r2SCAN predicts that VNbC2 (space group P-6) has an energy of formation of -0.10 eV per atom. PBEsol gives ordered Ta0.5Nb0.5N (space group P4/mmm) an energy of formation of -1.15 eV per atom. PBEsol predicts that Zn3PSb (space group Pmm2) has an energy of formation of 0.01 eV per atom. LDA predicts that InGaSe2 (space group I222) has an energy of formation of -0.43 eV per atom. WC gives WO3 (space group P4/nmm) an energy of formation of -2.23 eV per atom. As measured, WO3 (P21/c) has a formation enthalpy of -842.5 kJ/mol (298 K, Kubaschewski thermochemical tables). MS2 gives Na2Zn2CTe (space group Pmm2) (remark: doubtful: it includes the strain energy of another functional's geometry) an energy of formation of 0.11 eV per atom. PBEsol predicts that LuTaO4 (lutetium tantalate) (space group Pnc2) (remark: doubtful) has an energy of formation of -3.25 eV per atom. TPSS gives Au3Pd3Sn2 (space group Pm) (remark: doubtful: it includes the strain energy of another functional's geometry) an energy of formation of -0.30 eV per atom. PBE predicts that hexagonal InGaO3 (space group P63/mmc) has an energy of formation of -1.69 eV per atom. r2SCAN gives KScTi2O6 (space group Pmm2) (remark: doubtful: it includes the strain energy of another functional's geometry) an energy of formation of -3.25 eV per atom. PET-MAD-S 1.6 (machine-learned potential) predicts that Sc2Y (space group R-3m) has an energy of formation of 0.06 eV per atom. PBE predicts that ordered HfGe0.5Si0.5O4 (space group P3m1) (remark: doubtful: it includes the strain energy of another functional's geometry) has an energy of formation of -2.63 eV per atom.